HfZrCTe in P6₃mc
functional: r2SCAN meta-GGA
mean Hf Bader volume: 13.3 Å³
mean Zr Bader volume: 13.8 Å³
mean C Bader volume: 15.7 Å³
mean Te Bader volume: 28.8 Å³

SrGaSi in P6̄m2
functional: r2SCAN meta-GGA
mean net atomic charge of Sr from Bader analysis: 1.34 e
mean net atomic charge of Ga from Bader analysis: -0.48 e
mean net atomic charge of Si from Bader analysis: -0.86 e

CuSbAsTe in R3̄m
functional: r2SCAN+rVV10
position of the reflectivity dip: 550 nm
reflectivity at the dip: 29 %

CoPt in C2/m
functional: r2SCAN meta-GGA
Fermi-level density of states g(E_F) in the presence of SOC: 0.77 per eV per atom
cohesive energy including spin-orbit coupling: 4.96 eV per atom

InPS₄ in P4̄2c
functional: r2SCAN+rVV10 shifted to the HSE06 gap
refractive index in the long-wavelength limit: 2.20
clamped-ion dielectric permittivity ε(∞): 4.83
589 nm refractive index: 2.28
Δn(λ → ∞): 0.122
Δn(589 nm): 0.136
constringence: 19
measured: InPS4 (I-4): refractive index = 2.3784 (at 577 nm, in the basal plane)

PuPt in Cmcm
functional: r2SCAN meta-GGA
Fermi-level density of states: 0.85 per eV per atom

Cu₂SiS₃ in Cmc2₁
functional: HSE06 hybrid DFT
calculated energy gap: 2.39 eV
measured: Cu2SiS3 (Cc): band gap = 2.56 eV (powder)

SrMg9Zn2 in I41/amd
functional: r2SCAN meta-GGA
Zn 3d electron count per atom (filled states): 10
mean energy of the filled zinc 3d states measured from the Fermi level: -7.46 eV

La₂RhCu₃Sb₄ in P4̄m2
functional: r2SCAN meta-GGA
spectral extent of optical hyperbolicity: 0.00 eV
mean imaginary dielectric constant ε₂ due to interband transitions at wavelengths of 800 to 2500 nm: 32

NaPaOSe₂ in Cmcm
functional: r2SCAN meta-GGA
electron effective mass along [001]: 4.7 m_0
electron effective mass along a: 6.6 m_0
effective electron mass in the b direction: 8.8 m_0

C10H18MnN2O8 in P21/c
functional: r2SCAN+rVV10
band gap pressure coefficient: -158 meV/GPa
calculated bandgap volume deformation potential α_V: 2.74 eV
calculated V(∂E_g^dir/∂V): 2.76 eV
volume scaling exponent of the magnetic moment: 0.01
incompressibility K: 17.3 GPa

MnSbSe₂Cl in C2/m
functional: r2SCAN+rVV10
energy above the hull (EAH): 10 meV per atom
E_coh per atom: 3.42 eV per atom
mass per unit volume: 4.99 g/cm³
E_form (SOC): -0.817 eV per atom

C₄H₇ONICl in P1̄
functional: r2SCAN+rVV10
Pugh's ductility index (B/G): 2.14
v_l: 2.91 km s⁻¹
shear wave velocity: 1.56 km s⁻¹
Debye-averaged speed of sound: 1.74 km s⁻¹
characteristic Debye temperature Θ: 229 K
minimal lattice thermal conductivity (k_min): 0.65 W/mK

Ca6AsN2Br3 in C2/m
functional: r2SCAN meta-GGA
formation energy per atom: -1.65 eV per atom

Ca₄Ag₂Au in R3̄m
functional: r2SCAN meta-GGA
formation energy per atom: -0.37 eV per atom

TmAlGe in Cmcm
functional: r2SCAN meta-GGA
volume: 19.5 Å3/atom

Ca2YRuO6 in P21/c
functional: r2SCAN meta-GGA
average spin moment per Ru atom including induced moments: 2.93 Bohr magnetons

15R-BaMnO₃
functional: HSE06 hybrid DFT
calculated energy gap: 3.55 eV

Cs3HoY2S6 in C2/m
functional: r2SCAN+rVV10
volume: 28.5 Å3/atom

Ca₅Mg₄ in C2/m
functional: r2SCAN meta-GGA
unscreened intraband plasma energy: 4.07 eV
smallest principal Drude plasma energy ħω_p: 3.73 eV
lowest plasmon excitation energy: 9.43 eV
−ε′/ε″ (633 nm): 1.5
fraction of incident sunlight absorbed by an opaque specimen: 24 %
daylight transmittance of a 10 nm film: 50 %

ZrPdIn₂ in P4/mmm
functional: r2SCAN meta-GGA
bulk modulus B_0: 115 GPa

Zr₂Fe₃Ga in P6₃/mmc
functional: r2SCAN meta-GGA
mean Zr Bader volume: 14.8 Å³
mean Fe Bader volume: 15.0 Å³
mean Ga Bader volume: 16.4 Å³

Fr₄CmO₄ in C2/m
functional: r2SCAN+rVV10
volume: 25.8 Å3/atom

KNiIrF₆ in Imma
functional: r2SCAN+U
F 2p electron count per atom (filled states): 5.6
DOS-weighted average of E − E_VBM over occupied F 2p states: -5.14 eV

Ca₃MgIn₂ in P4/mmm
functional: r2SCAN meta-GGA
Drude plasma frequency: 5.14 eV
rms band velocity at the Fermi level: 7.44 ×10⁵ m/s
ρ_0λ product: 14.6 ×10⁻¹⁶ Ω m²
plasma frequency along the direction where it is lowest: 5.09 eV
max. plasma freq.: 5.16 eV
product of resistivity and electron mean free path along the most favourable axis: 14.5 ×10⁻¹⁶ Ω m²

CsNaVCl6 in C2
functional: r2SCAN+U+rVV10
volume: 32.0 Å3/atom

BaCuSn in C2/m
functional: r2SCAN meta-GGA
stiffness coefficient c11: 55.5 GPa
stiffness coefficient c12: 21.3 GPa
stiffness coefficient c13: 25.3 GPa
stiffness coefficient c22: 96.5 GPa
stiffness coefficient c23: 22.2 GPa
stiffness coefficient c33: 52.0 GPa

FrBiCdCl6 in P312
functional: r2SCAN+rVV10
effective mass of electrons: 1.50 m_0

CoIn₆Sn₂ in P6̄2m
functional: r2SCAN meta-GGA
Co 3d electron count per atom (filled states): 8.0
mean energy of the filled cobalt 3d states measured from the Fermi level: -1.42 eV
In 5s electron count per atom (filled states): 1.2
mean energy of the filled indium 5s states measured from the Fermi level: -5.08 eV
In 5p electron count per atom (filled states): 1.8
mean energy of the filled indium 5p states measured from the Fermi level: -3.84 eV

Ca₂Mn₂C₂N in C2/m
functional: r2SCAN meta-GGA
highest spin moment in any atom-centred sphere: 1.79 Bohr magnetons

C₃₀H₄₈O in P1
functional: r2SCAN+rVV10
calculated energy gap: 4.02 eV

Ni₃RhPt₄ in I4/mmm
functional: r2SCAN meta-GGA
mean net atomic charge of Ni from Bader analysis: 0.45 e
mean net atomic charge of Rh from Bader analysis: 0.12 e
mean net atomic charge of Pt from Bader analysis: -0.37 e